crystal; symmetry; system; functional; remark; result; measured
CuSnSb; P3m1; neutral Sb vacancy, 27-atom cell; GGA-PBEsol; -; electronic density of states near the Fermi level (within about 0.4 eV) 0.451 states/eV per atom; -
Co5Cu2; R-3m, #166; (11-20) facet, 6.2 Å thick layer; GGA-PBEsol; -; "electronic density of states near the Fermi level (within about 0.2 eV) 0.999 states/eV per atom; spin polarisation near the Fermi level -67.99 %; maximum site-projected spin moment 1.877 μB"; -
BaCoSi; P4/nmm; (100) surface, 5.8 Å film; r²SCAN; -; "electronic density of states near the Fermi level (within about 0.2 eV) 0.601 states/eV per atom; maximum site-projected spin moment 0.000 μB; spin polarisation near the Fermi level 9.64 %"; -
YbBr2 (ytterbium(II) bromide); Pnnm, #58; (010) facet, 10.1 Å thick layer; GGA-PBEsol; 4f levels left out; conduction band minimum below the vacuum level 2.93 eV; -
ordered Hf0.25Zr0.75S2; P2/m, #10; isolated sheet, 1-layer slab; rVV10; -; conduction band minimum below the vacuum level 5.37 eV; -
W2RuPt; I4/mmm; (100) surface, 3.9 Å film; r²SCAN; -; work function Φ 4.50 eV; -
HfGeSe; P4/nmm, #129; -; r²SCAN; -; volume 18.8 Å3/atom; volume = 18.61 Å³/atom (diffraction)
NiCu; C2/m, #12; (001) facet, 3.8 Å thick layer; LDA; -; net magnetization 0.11 μB per atom; -
AgInSeTe; R3m; Br substituting for Te, 1 in 7; HSE; -; electronic density of states near the Fermi level (within about 0.4 eV) 0.165 states/eV per atom; -
MgZn2Se3; I-4m2, #119; -; r2SCAN+D3(BJ); -; electron effective mass m* 0.16 m_e; -
YInSe2; R3m, #160; (11-20) facet, 6.1 Å thick layer; r²SCAN; -; conduction band minimum below the vacuum level 2.87 eV; -
Mn2AgAuCu2Al2; P-4m2, #115; -; GGA-PBEsol; -; "ρ_calc 8.769 g/cc; nearest-neighbor distance averaged over all atoms 2.634 Å; average distance from Au to its 8 nearest neighbors 2.637 Å; average distance from Ag to its 8 nearest neighbors 2.636 Å"; -
Cs2CuAuCl6; I4/mmm; (100) surface, 14.2 Å film; MS0; doubtful: it includes the strain energy of another functional's geometry; specific surface energy 0.12 J m-2; -
GaAl2P2Sb; Cm, #8; (010) facet, 4.0 Å thick layer; optB86b-vdW; -; ionization potential (IP) 5.68 eV; -
FePd2Cu; I4/mmm, #139; -; GGA-PBEsol; -; lowest optical phonon frequency at Γ (imaginary shown as negative) 142.6 cm⁻¹; -
ScHfCu; I4mm, #107; neutral hafnium self-interstitial, 27-atom simulation cell; LDA; -; electronic density of states near the Fermi level (within about 0.4 eV) 1.024 states/eV per atom; -
stannite Cu2HgSnSe4; I-42m, #121; substitutional iron impurity at the tin site, 1-in-4 replacement; MACE-MPA-0 (machine-learned potential); -; substitutional energy 0.88 eV; -
Mg5Au3; I4/mcm, #140; -; r2SCAN+SOC; -; electronic density of states near the Fermi level (within about 0.4 eV) 0.258 states/eV per atom; -
PtAg3; C2/m, #12; (010) facet, 5.7 Å thick layer; EAM (force field); -; specific surface energy 1.42 J m-2; -
wurtzite ZnSe; P63mc; Zr substituting for Zn, 1 in 24; r2SCAN+D3(BJ)-ATM; -; substitutional energy 1.03 eV; -
HgZnSe2; -; (100) film, about 11 Å thick ({10-10} on the underlying hexagonal axes), with Te for the outermost Se; r²SCAN; -; conduction band minimum below the vacuum level 4.24 eV; -
BiAlTe3; P21/m, #11; (110) facet, 11.1 Å thick layer; LDA; -; calculated direct band gap 1.146 eV; -
ordered InSn0.5Ge0.5Te2; P2/m, #10; substitutional silicon impurity at the germanium site, 1-in-4 replacement; r²SCAN; -; substitutional energy 0.67 eV; -
CoPSe (cobalt phosphoselenide); P213, #198; (001) facet, 5.5 Å thick layer; PET-OMat-S (machine-learned potential); -; specific surface energy 0.36 J m-2; -